1. tetragonal calcium platinum silicide CaPtSi3 (I4mm): HSE06 theoretical energy gap 0.00 eV; vs lab value: band gap 0 eV (a metal, no gap)
2. cubic intermetallic MgYNiCu (F-43m): PBEsol ΔEf -0.20 eV atom⁻¹
3. monoclinic scandium indium aluminum nitride Sc2InAlN4 (Pm), +2% [010] uniaxial strain, lateral dimensions fixed: DSH theoretical min. direct gap 3.507 eV
4. half-Heusler lanthanum platinum bismuthide: PET-OMAD-S (machine-learned potential) aggregate compressional wave velocity VP 3.239 km s⁻¹, shear sound speed (polycrystalline) 1.649 km s⁻¹, Debye temperature from elastic constants 183.1 K
5. rhombohedral intermetallic CaLa2Cu (R-3m): PET-OMat-S (machine-learned potential) elastic tensor component C44 11.60 GPa, Poisson's ratio νH in the Hill approximation 0.377, aggregate compressional wave velocity VP 2.591 km s⁻¹, shear sound speed (polycrystalline) 1.151 km s⁻¹, Debye temperature from elastic constants 120.1 K
6. ScAlN2 (R3m), on the lattice of GaAlN2: LDA CBM effective mass 1.10 m₀
7. CoCu2Ag2 (P3m1), at 16 GPa: PBEsol+DMFT largest screened d-shell local moment in the paramagnetic phase 1.342 Bohr magnetons, maximum equal-time d-shell moment 1.699 Bohr magnetons, mass enhancement m*/m 4.466
8. Ni2AgGa2 (P-3m1): r2SCAN ΔEf -0.11 eV atom⁻¹